## AlCu3Ti [Cmcm]
r2SCAN meta-GGA results
atomic volume: 13.0 Å^3/atom

## KNbB2O6 [R-3]
r2SCAN meta-GGA results
atomic volume: 12.5 Å^3/atom

## BaAgSb [P63/mmc]
r2SCAN meta-GGA results
atomic volume: 31.8 Å^3/atom
observed: volume 30.99 Å³/atom (diffraction)

## Zr7CeO16 [I-4m2]
r2SCAN meta-GGA results
atomic volume: 11.6 Å^3/atom

## Th3Bi2La5SbO8Te [P4mm]
HSE06 hybrid DFT results
atomic volume: 21.9 Å^3/atom

## MgAg7 [Fm-3m]
r2SCAN meta-GGA results
atomic volume: 17.4 Å^3/atom

## Cu2SiTe3 [Cc]
r2SCAN meta-GGA results
atomic volume: 26.0 Å^3/atom

## Tl4TiSnO6 [P21/m]
r2SCAN+U results
atomic volume: 20.4 Å^3/atom

## Sc15CO6N8 [Immm]
r2SCAN meta-GGA results
atomic volume: 11.3 Å^3/atom

## CuBiTe2 [P3m1]
r2SCAN meta-GGA results
atomic volume: 29.6 Å^3/atom

## Ti4Sc3N7 [R3]
r2SCAN meta-GGA results
atomic volume: 10.2 Å^3/atom

## PbCa6N2Se [Fm-3m]
HSE06 hybrid DFT results
atomic volume: 22.6 Å^3/atom

## In2ZnCo [P4_2/mnm]
r2SCAN meta-GGA results
atomic volume: 18.6 Å^3/atom

## CsNbO3 [R-3]
HSE06 hybrid DFT results
atomic volume: 18.4 Å^3/atom
observed: CsNbO3 (P21/c): volume 18.67 Å³/atom (diffraction)

## CdCa2Sb2 [Pm]
r2SCAN+rVV10 results
atomic volume: 29.2 Å^3/atom
observed: CdCa2Sb2 (Pnma): volume 29.25 Å³/atom (120 K, diffraction)

## InZnHgAgSeS3 [Pc]
r2SCAN meta-GGA results
atomic volume: 24.4 Å^3/atom

## Al3Pd5 [Pbam]
r2SCAN meta-GGA results
atomic volume: 14.3 Å^3/atom

## A7 P
r2SCAN+D4 results
atomic volume: 15.6 Å^3/atom
observed: P (Cmce): volume 19.03 Å³/atom (293 K, diffraction)

## NiAcGe3 [I4mm]
DFT (PBEsol) results
atomic volume: 19.2 Å^3/atom

## spinel Ga2CoO4
r2SCAN meta-GGA results
atomic volume: 10.4 Å^3/atom

## IrPt2Se4 [R-3m]
optB86b-vdW results
atomic volume: 19.8 Å^3/atom

## Al2Zn3Sr [P6/mmm]
r2SCAN meta-GGA results
atomic volume: 19.0 Å^3/atom

## TiLa2BaO6 [Pc]
r2SCAN meta-GGA results
atomic volume: 15.1 Å^3/atom

## Bi2Al9BaSb7Te [R3m]
r2SCANh results
atomic volume: 31.0 Å^3/atom